Calculated properties

According to r²SCAN+rVV10, RaS·8H₂O (space group Amm2) has an E_form of -1.14 eV/atom.
At the r2SCAN level, Hf2Pt3 (space group I4/mmm) shows an E_form of -1.18 eV/atom.
According to r2SCAN, MgV2O6 (space group C2) has an E_form of -2.62 eV/atom. When MgV2O6 (C2/m) is measured, the formation enthalpy is -2200 kJ/mol (298 K, Kubaschewski's thermochemical tables).
According to r2SCAN, CuF₄Mg (space group P2₁/c) has an E_form of -2.82 eV/atom.
At the r2SCAN level, La2TiO5 (space group I4mm) shows an E_form of -3.58 eV/atom.
According to PBEsol, cubic barium zirconate has an E_form of -3.38 eV/atom. Experimentally, it has a formation enthalpy of -1779.4 kJ/mol.
At the r2SCAN level, ordered Cs₀.₅Li₀.₅FeS₂ (space group Cm) shows an E_form of -0.91 eV/atom.
At the HSE06+D3 level, iridium(III) selenide (space group Pbcn) (spin-restricted) shows an E_form of -0.48 eV/atom.
At the PBE level, AlCe₂Co₃ (space group R3̄m) shows an E_form of -0.33 eV/atom.
At the PBE level, ReTa (space group Pm3̄m) shows an E_form of -0.41 eV/atom.
According to r²SCAN+U, Cl₁₂Co₃Fe₂ (space group P3̄1m) has an E_form of -1.06 eV/atom.
At the r²SCAN+rVV10 level, N₃Nd₂ (space group I4̄3d) shows an E_form of -1.14 eV/atom.
At the r2SCAN level, Ga₃Si₃Sr (space group Pm3̄n) shows an E_form of -0.07 eV/atom.
According to r2SCAN, AlAu₂CaIn (space group P4/nmm) has an E_form of -0.60 eV/atom.
According to r2SCAN, MoOsTaV (space group P4/nmm) has an E_form of -0.37 eV/atom.
At the r2SCAN level, Au₃Cs₃Sb₂ (space group Cmce) shows an E_form of -0.58 eV/atom.
According to HSEsol, AgNaTe (space group F4̄3m) has an E_form of -0.58 eV/atom.
At the r2SCAN level, H₄PdSr₂ (space group Cmc2₁) shows an E_form of -0.54 eV/atom.
At the r²SCAN+U level, MnV2O6 (space group C2/m) shows an E_form of -2.28 eV/atom.
According to PBE, MgHf4OsRh4 (space group R-3m) has an E_form of -0.81 eV/atom.
According to r2SCAN, Mn₂RbSb₂ (space group I4/mmm) has an E_form of -0.41 eV/atom.
According to r2SCAN, As₂Be₂Sr (space group P3̄m1) has an E_form of -0.73 eV/atom.
According to r2SCAN, AlCrZr (space group Cmcm) has an E_form of -0.30 eV/atom.
At the r2SCAN level, Ni₂S₄Ti (space group C2/m) shows an E_form of -0.89 eV/atom.
According to r2SCAN, KNiO₂ (space group I4̄2d) has an E_form of -1.27 eV/atom.
At the r2SCAN level, Ca2Fe3O8 (space group P-1) shows an E_form of -2.07 eV/atom.
According to r2SCAN, Eu₂LaN₄U (space group Fmm2) has an E_form of -1.49 eV/atom.
According to r2SCAN, Be₂N₂U (space group P3̄m1) has an E_form of -1.12 eV/atom.
According to r²SCAN+U, CdF₅Ni (space group C2/c) has an E_form of -2.11 eV/atom.
At the PBE level, half-Heusler HfRhSb (space group F-43m) shows an E_form of -0.92 eV/atom.
At the r²SCAN+rVV10 level, CuNbTiZr (space group P4/nmm) shows an E_form of -0.06 eV/atom.
According to r2SCAN, Mn5Co3Sb4 (space group P-42m) has an E_form of -0.15 eV/atom.